{"formula": "ordered Ga0.25Al0.75N", "sg": "Pm", "xc": "HSE", "calculated band gap [eV]": 4.93, "measured": "Ga0.25Al0.75N (alloy, wurtzite, P63mc): band gap 5.25 eV (film, 300 K, deep-UV photoluminescence)"}
{"formula": "BaNiO3-type barium zirconium selenide", "xc": "HSE", "calculated band gap [eV]": 0.00}